DFT results

crystal	symmetry	case	method	remark	result	observed
La3NOSeS	Cm, no. 8	-	DFT-HSE06	-	calculated band gap 2.83 eV	-
Ti2NiSi	P4/mmm, no. 123	-	DFT-HSE06	-	lowest zone-center optical phonon frequency (negative if imaginary) 153.6 cm^-1	-
Ba2HFI2	P-4m2, no. 115	-	DFT-PBEsol	-	lowest zone-center optical phonon frequency (negative if imaginary) 64.87 cm^-1; mean high-frequency relative permittivity 4.375; n∞ (orientational average) 2.092; Δn (ne − no) -0.003	-
B19 TiAu	-	+1.5% (001) biaxial strain	PET-OMat-S (machine-learned potential)	without LO-TO splitting	highest Γ-point phonon frequency 192 cm^-1	-
Na2AgBr3	Immm, no. 71	cell parameters taken from Na2AgCl3	DFT-PBEsol	-	calculated smallest direct gap 2.891 eV	-
MgTlAs	P4/nmm, no. 129	-	PET-OMAD-S (machine-learned potential)	-	elastic stiffness coefficient c11 63.27 GPa; elastic stiffness coefficient c12 25.50 GPa; elastic stiffness coefficient c13 30.84 GPa; elastic stiffness coefficient c33 44.45 GPa; elastic stiffness coefficient c44 -4.11 GPa	-
Mo3Co3Al2	R32, no. 155	P = 8 GPa	DFT-r2SCAN	-	lowest zone-center optical phonon frequency (negative if imaginary) 84.86 cm^-1	-
V6Mo3ZnW2	Immm, no. 71	-	DFT-HSE06	-	formation energy per atom -0.08 eV/atom	-
MgNi2Al	Fm-3m, no. 225	-	DFT-PBEsol	-	electron MFP at 300 K 19.54 nm	-
ZrNbWPd	Immm, no. 71	+2% strain applied along the [010] axis	DFT-r2SCAN	-	atomic volume 17.5 Å³/atom	-
magnesium nitride (Mg3N2)	P63/mmc, no. 194	+3% (0001) biaxial strain	revPBE0	-	calculated smallest direct gap 3.028 eV	unstrained Mg3N2 (anti-bixbyite, Ia-3): band gap = 2.8 eV
La2W4SiGe3C2	I4mm, no. 107	-	HISS	-	calculated band gap 0.00 eV	-
Ga4P3As	P3m1, no. 156	-0.5% (11-20) biaxial strain	GFN1-xTB (tight binding)	-	strain-induced change in total energy 0.485 meV/atom; average in-plane normal stress (+ tensile, − compressive) -0.686 GPa	-
La2NiPd3As4	C222	-	DFT-r2SCAN	-	mean density of states in a window of roughly ±0.4 eV centred on EF 0.372 states/eV per atom; highest zone-center phonon frequency of the computed cell 217.6 cm^-1; mixing enthalpy with respect to I4/mmm LaNi2As2 and I4/mmm LaPd2As2 16.08 meV/atom	-
MgRuPdIn	F-43m, no. 216	-	DFT-HSE06	-	atomic volume 15.9 Å³/atom	-
CaTi2Ga4	I4/mmm, no. 139	-	AM05	-	formation energy per atom -0.48 eV/atom	-
thortveitite-type Sc2Ge2O7	C2/m	-	DFT (LDA)	-	atomic volume 12.0 Å³/atom	-
Na2MgSnSe4	I-4, no. 82	P = 2 GPa	DFT-r2SCAN	-	lowest zone-center optical phonon frequency (negative if imaginary) 58.42 cm^-1; mean high-frequency relative permittivity 4.854; n∞ (orientational average) 2.203; Δn (ne − no) -0.042	-
Sc4S4TeSe	C2/m	-	DFT-HSE06	-	ρ 3.565 g/cm^3; mean NN distance 2.594 Å; cell length a 6.376 Å; b 12.26 Å; c 6.377 Å; lattice parameter β (conventional cell) 105.9 deg	-
TiAuCuZn	F-43m, no. 216	-	DFT-PBEsol	-	lowest zone-center optical phonon frequency (negative if imaginary) 110.0 cm^-1	-
SrAl4S7	C2/c, no. 15	-	DFT-r2SCAN	-	minimum first-shell coordination distance d_min of Sr 2.943 Å; d_max from Sr to its first coordination shell 3.384 Å	-
cubic perovskite BaMoO3	-	-2% strain applied along the [111] axis	SG4	-	atomic volume 12.8 Å³/atom	-
Ba2Zn2SnAs	P-6m2	-	DFT-PBEsol	-	formation energy per atom -0.60 eV/atom	-
ZrGe3S2Se6	Pm, no. 6	-	DFT (LDA)	-	mean density of states in a window of roughly ±0.4 eV centred on EF 0.318 states/eV per atom	-
Mn2C	I4/mcm	-	HSE03	doubtful: it relaxed to a cell whose proportions differ from the given one's by over 8%	atomic volume 11.0 Å³/atom	-
ZrCoCuZn	F-43m, no. 216	-	DFT-PBEsol	-	bulk modulus B 153 GPa	-
Zn4Te3Se	Cm	-	DFT-HSE06	-	calculated band gap 1.96 eV	-
VZn3	P63/mmc, no. 194	-	vdW-DF-cx	doubtful: it includes the strain energy of another functional's geometry	relative energy vs. the Pm-3m polymorph 84.23 meV/atom	-
BaCuNiGa	R3m, no. 160	-	DFT-PBEsol	-	atomic volume 21.2 Å³/atom	-
LaScTa2O8	C2, no. 5	cell parameters taken from LaLuTa2O8	DFT (LDA)	-	calculated smallest direct gap 3.635 eV	-
strontium disilicide (SrSi2)	P63/mmc, no. 194	-	DFT (LDA)	-	formation energy per atom -0.41 eV/atom	SrSi2 (I41/amd): formation enthalpy = -120.9 kJ/mol (298 K, Knudsen effusion mass spectrometry and weight loss)
Ba3In4O9	R3, no. 146	-	MACE-MPA-0+D3(BJ) (machine-learned potential)	-	formation energy per atom -2.20 eV/atom	-